Within WC, AuCuBrI (P3m1) is found to have a volume of 27.8 Å³/atom.
Within EAM (force field), CoCu (Pmma) (P = 20 GPa) is found to have a volume of 10.4 Å³/atom.
Within DFT (r2SCAN), CaMgPH (R3̄m) is found to have a volume of 18.5 Å³/atom.
Ru4PdGa5 (P4/mmm) was studied in r2SCAN+SOC, where its volume equals 13.7 Å³/atom.
Within PET-OMat-S (machine-learned potential), Zr2Te (P63/mmc) is found to have a volume of 24.5 Å³/atom.
CoAgCu₂Al₆ (P3m1) was studied in DFT (PBEsol), where its volume equals 14.8 Å³/atom.
Cs2Cu2ZrTe4 (C222) (-0.75% biaxial strain in the (001) plane) was studied in DFT (PBEsol), where its volume equals 31.8 Å³/atom.
Mg2Zn2CdSe4Te (Cm) (R3m order with 20% unlike pairs) was studied in DFT (r2SCAN), where its volume equals 26.6 Å³/atom.
Within SevenNet-0 (machine-learned potential), ZrNbO₄ (Pmmm) is found to have a volume of 12.8 Å³/atom.
Pt₂AuSn₄ (R3̄m) (biaxial ε∥ = +1%, (0001) plane) was studied in DFT (r2SCAN), where its volume equals 22.4 Å³/atom.
In experiments on Li3SbO4 (P2/c), the volume is 9.49 Å³/atom (293 K, diffraction). Li₃SbO₄ (I4/mmm) was studied in WC, where its volume equals 9.5 Å³/atom.
Ca₂Ti₂SnO₈ (C2/m) (uniaxial [001] strain of -1.5%) was studied in hybrid DFT (HSE06), where its volume equals 12.8 Å³/atom.
Within DFT (PBEsol), Ag9Al5Cd (R3) is found to have a volume of 18.0 Å³/atom.
Within DFT (r2SCAN), ordered InTe₀.₂₅S₀.₇₅ (C2/m) (Cm atomic arrangement with 0% mixed pairs) is found to have a volume of 26.9 Å³/atom.
Within DFT (r2SCAN), MgPb₄SSe₄ (I4/m) (biaxial ε∥ = -1%, (001) plane) is found to have a volume of 26.9 Å³/atom.
Within DFT (PBEsol), Mg2HfAl (P4/mmm) is found to have a volume of 19.3 Å³/atom.
AgVF₆ (R3̄) was studied in PET-MAD-S 1.6+D3(BJ) (machine-learned potential), where its volume equals 13.4 Å³/atom.
YRu3Si2 (P6/mmm) (+1% biaxial strain in the (10-10) plane) was studied in PET-MAD-S 1.6 (machine-learned potential), where its volume equals 16.0 Å³/atom.
AuPt₅ (C2/m) (P = 16 GPa) was studied in DFT (PBEsol), where its volume equals 14.6 Å³/atom.
NpMn2Ge2 (I4/mmm) was studied in DFT (LDA) (remark: not the ground state), where its volume equals 15.4 Å³/atom.
Within DFT (PBEsol), ordered CaZnS₁.₅Se₀.₅ (P3m1) is found to have a volume of 25.3 Å³/atom.
NbPt₄S₄Se₆ (P3m1) was studied in r2SCAN+D3(BJ), where its volume equals 20.6 Å³/atom.
Sr₂Ir (C2/m) was studied in DFT (LDA), where its volume equals 28.9 Å³/atom.
Ti₃MoCu₃ (R3m) was studied in DFT (r2SCAN), where its volume equals 14.7 Å³/atom.
Mg₄PdAg₂ (R3̄m) was studied in hybrid DFT (HSE06), where its volume equals 19.4 Å³/atom.
Mg3S2Se (Cm) was studied in DFT (LDA), where its volume equals 23.6 Å³/atom.
Pb₂SnZnTe₄ (Pm) was studied in DFT (PBEsol), where its volume equals 36.1 Å³/atom.
ZnTaNi2 (P4/mmm) was studied in mBEEF, where its volume equals 12.6 Å³/atom.
RbInBiH (P3m1) was studied in rev-vdW-DF2, where its volume equals 30.9 Å³/atom.
Measurements on Pb4Fe3O8Cl (P4mm) at ambient pressure find a volume of 14.70 Å³/atom (diffraction). hematophanite (Pb₄Fe₃O₈Cl) (P = 3 GPa) was studied in DFT (r2SCAN), where its volume equals 14.4 Å³/atom.
Sc₆S₂Se₂Te₅ (C2/m) (P = 1.5 GPa) was studied in PET-OMAD-S+D3(BJ) (machine-learned potential), where its volume equals 23.5 Å³/atom.
ordered Mg₀.₅Hg₀.₅Te (C2/c) was studied in MACE-MPA-0+D3(BJ) (machine-learned potential), where its volume equals 29.6 Å³/atom.